First-principles data

- Zr3S4Se2, sheet: PBE computed Eg^dir 0.990 eV
- cubic Na3Bi, at p = 2 GPa: HSE06+D3(BJ) computed Eg^dir 0.405 eV; vs expt.: Na3Bi (bilayer (two triple layers), (001) oriented, P63/mmc): band gap = 0.41 eV (few layers, film, 2 layers, 5 K, scanning tunnelling spectroscopy)
- MgZn3O4 in P3m1, +2% uniaxial strain along [0001]: PBEsol computed Eg^dir 1.060 eV; vs expt.: Mg0.25Zn0.75O (alloy, wurtzite, P63mc): band gap = 3.8 eV (film, 300 K, optical absorption)
- tetragonal ordered PbS0.5Se0.5 in P4/mmm, uniaxially strained by +1% along [001]: HSE06@PBE computed Eg^dir 0.489 eV; vs expt.: unstrained PbS0.5Se0.5 (alloy, Fm-3m): band gap = 0.33 eV (300 K)